DFT results

RbLiI2 [I-42d] by HSE06 → calculated band gap 4.37 eV
cadmium thallium antimonide (Cd3Tl2Sb3) [C2/m, #12] by r2SCAN+rVV10 → total magnetic moment per atom 0.00 μB/atom
NaAlF4 [Cmcm] by r2SCAN0 → calculated band gap 10.56 eV
F6NpO2Pa [R-3, #148] by r²SCAN → volume 13.1 Å³ per atom
lithium aluminum chromium oxide (Li4AlCr3O8) [P2/m, #10] by r2SCAN+U → largest atomic magnetic moment 2.41 μ_B, magnetization 0.00 T, lowest energy among non-FM spin configurations, referenced to FM -50 meV per magnetic atom
schafarzikite-type MnO4Sb2 by r²SCAN → heat of formation -1.58 eV per atom
barium iron titanium oxide (BaFe2Ti2O8) [C2/m, #12] by r2SCAN+U → largest atomic magnetic moment 3.96 μ_B, magnetization 0.00 T, lowest energy among non-FM spin configurations, referenced to FM -92 meV per magnetic atom
CNV3 [Cmcm, #63] by r²SCAN → heat of formation -0.88 eV per atom
sodium lithium beryllium fluoride (Na3LiBe4F12) [Ia-3, #206] by r2SCAN+rVV10 → crystallographic density D_x 3.04 g cm⁻³, energy relative to competing phases 44 meV atom⁻¹, cohesive energy (E_coh) 4.88 eV per atom
Fe2SSe3 [Pm, #6] by r2SCAN+rVV10 → shear modulus of elasticity 110 GPa, Young's modulus 260 GPa
thiospinel magnesium thiochromite by PBE → largest atomic magnetic moment 2.72 μ_B, magnetization 0.53 T, lowest energy among non-FM spin configurations, referenced to FM 5 meV per magnetic atom
Na2BeO2 [Ibam] by the RPA on the volume (on PBEsol's orbitals) → RPA equilibrium volume 10.18 Å³ per atom; vs measured: Na2BeO2 (P21): volume = 11.89 Å³/atom (diffraction)
Cl5Cs2NbS [I4mm, #107] by r2SCANh → calculated minimum direct band gap 3.03 eV, crystallographic density D_x 3.34 g cm⁻³
CsAu5Te3 [P21/m] by r2SCAN+rVV10 → crystallographic density D_x 8.89 g cm⁻³, energy relative to competing phases 88 meV atom⁻¹, cohesive energy (E_coh) 3.25 eV per atom
thorium palladium platinum germanide (ThPdPtGe2) [P4/nmm, #129] by PBE → total magnetic moment per atom 0.00 μB/atom
TlVMo3S8 [R-3m] by r2SCAN+rVV10 → phonon frequency ω of the strongest Raman-active mode with ω > 50 cm⁻¹ 395 cm⁻¹, Raman efficiency of the most intense line above 50 cm⁻¹ 2069.3 10⁻⁹ per cm and steradian, combined scattering efficiency of all Raman peaks above 50 cm⁻¹ (longitudinal optical phonons omitted) 5553.5 10⁻⁹ per cm and steradian, fraction of the total integrated Raman intensity in the strongest peak 37 %, highest zone-centre vibrational wavenumber excluding the longitudinal-optical (LO) shift 474 cm⁻¹
B2O6SnZn [R-3, #148] by HSE06 → calculated minimum direct band gap 5.58 eV, crystallographic density D_x 5.18 g cm⁻³, energy relative to competing phases 25 meV atom⁻¹
Mg(BF4)I [Cm] by r²SCAN → crystallographic density D_x 3.29 g cm⁻³, cohesive energy (E_coh) 4.59 eV per atom
AuHgIS [Pbcm, #57] by r2SCAN+rVV10 → heat of formation -0.17 eV per atom
FeH2MnO4 [P21, #4] by r²SCAN → heat of formation -1.56 eV per atom
Cs4Fe2O3Se2 [P-3m1, #164] by r2SCAN+rVV10 → total magnetic moment per atom 0.00 μB/atom
barium strontium hafnium oxide (BaSrHf2O6) [I-42m, #121] by G0W0 with spin-orbit coupling → calculated band gap 6.01 eV
intermetallic Mn2Co3Ga [P-3m1, #164] by r²SCAN → crystallographic density D_x 8.34 g cm⁻³, cohesive energy (E_coh) 4.10 eV per atom, total density of states (TDOS) at E_F 0.39 per eV per atom
Cs3Mn2As2F13 [C2/m] by r2SCAN+U → heat of formation -2.73 eV per atom